At the HSE06+D3(BJ) level, Al2IClBr4 (P1) shows a bulk modulus of 21 GPa.

At the PBEsol+SOC level, monoclinic CsVS2 (No. 15) (on the lattice of CsVSe2) shows a net magnetic moment of 0.18 μB per atom.

According to r2SCAN+D3(BJ), trigonal In2AlPSb2 (No. 156) (remark: doubtful: it includes the strain energy of another functional's geometry) has a formation energy of -0.25 eV per atom.

At the r²SCAN level, Sn5PbSiO8 (Imm2) shows a mean electron effective mass of 0.49 electron masses.

At the GGA-PBEsol level, orthorhombic HfTaB4 (No. 71) shows a resistivity at 300 K of 6.4 μΩ cm.

At the r²SCAN level, cubic PdIn (No. 221) (+0.8% uniaxial strain along [110]) shows a density of states within about 0.2 eV of the Fermi level of 0.311 states/eV per atom, a mean Fermi velocity of 11.14 10⁵ m/s, an energy relative to the unstrained cell of 0.198 meV/atom and a uniaxial stress, positive in tension of 0.731 GPa.

According to GGA-PBEsol, orthorhombic Au2ZnSiS4 (No. 31) has a formation energy of -0.37 eV per atom.

According to GGA-PBEsol, cubic Zr2MoRu (No. 225) has a formation energy of -0.27 eV per atom.

When SiO2 (P3121) at ambient pressure is measured, the volume is 12.58 Å³/atom (diffraction). At the r²SCAN level, rhombohedral SiO2 (No. 155) (at 20 GPa) shows a volume of 11.9 Å³ per atom.

At the r²SCAN level, Li3NbV2Co3Al3 (Imm2) shows a volume of 12.2 Å³ per atom.

According to EAM (force field), Zr4FeNi (P4/mmm) has a lowest optical phonon at the zone centre (negative if imaginary) of 92.20 cm⁻¹.

At the PET-OMAD-S (machine-learned potential) level, tetragonal Cd3Pt4In (No. 139) shows a formation energy of -0.36 eV per atom.

At the r2SCAN+D3(BJ) level, Sb2O2Se (P21/m) shows a density of 5.171 g/cm³, a mean distance to the nearest neighbour of 2.108 Å, a lattice constant a of 5.643 Å, a lattice constant b of 3.543 Å, a lattice constant c of 11.39 Å and a β of the conventional cell of 90.67 °.

According to PET-MAD-S 1.6 (machine-learned potential), hexagonal HfZr2N3 (No. 187) has a lowest optical phonon at the zone centre (negative if imaginary) of 71.09 cm⁻¹.

At the GGA-PBEsol level, cubic Ti6AuPd (No. 200) shows a formation energy of -0.39 eV per atom.

According to r2SCAN+rVV10, Nb3VCN2 (Immm) has a formation energy of -0.99 eV per atom.